DFT results

zinc-blende ZnO, -1.6% biaxial strain in the (110) plane / HSE / calculated smallest direct gap: 2.226 eV; vs observed: unstrained ZnO (zinc blende, F-43m): band gap = 3.27 eV
Mo2SSe2Te (space group R3m), +2.4% biaxial strain in the (0001) plane, other dimensions held / HSE06+D3(BJ) / calculated smallest direct gap: 0.733 eV
tetragonal silver gallium disulfide / HSE / calculated smallest direct gap: 2.273 eV; vs observed: band gap = 2.73 eV
spinel cadmium aluminum oxide / HSE / calculated smallest direct gap: 4.483 eV
Ba2CdO3 (space group C2/c) / r²SCAN+D3(BJ) / calculated smallest direct gap: 2.588 eV
MgHg6Te7 (space group R3m), -0.8% uniaxial strain along [0001] / HISS / calculated smallest direct gap: 0.511 eV / energy relative to the unstrained cell: 0.420 meV/atom / uniaxial stress, positive in tension: -0.483 GPa
wolframite-type scandium orthotantalate (space group P2/c), -1% uniaxial strain along [010] / GW (G₀W₀@HSE06) / calculated smallest direct gap: 6.494 eV
lithium tetrathiophosphate (space group P-43m) / DD-r²SCANH / calculated smallest direct gap: 6.007 eV
ZrGe2C3 (space group Imm2), on the lattice of ZrSi2C3 / PBE0-1/3 / calculated smallest direct gap: 2.560 eV
InSb3N2As2 (space group P3m1) / GGA-PBEsol (remark: doubtful: it relaxed to a cell whose proportions differ from the given one's by over 8%) / calculated smallest direct gap: 0.220 eV
B4PAsSb2 (space group Pmm2), at 6 GPa / rSCAN / calculated smallest direct gap: 0.329 eV
Ba2ZrGeO6 (space group Fm-3m), on the lattice of Ba2ZrSnO6 / HSE / calculated smallest direct gap: 4.648 eV
PH2F3 (space group Cmcm) / HSE06+D3 / calculated smallest direct gap: 8.519 eV
N (space group Immm), at 1.5 GPa / HSE06+D3(BJ) / calculated smallest direct gap: 9.273 eV; vs observed: N2 (Pa-3): optical gap = 8.5 eV (film, 6 K, VUV absorption)
Na2TaNb5O16 (space group P1) / GGA-PBEsol (remark: doubtful: the cell isn't fully relaxed) / calculated smallest direct gap: 3.033 eV
half-Heusler NbIrGe / HSE / calculated smallest direct gap: 2.008 eV / hole mass (harmonic mean over directions): 0.621 m_e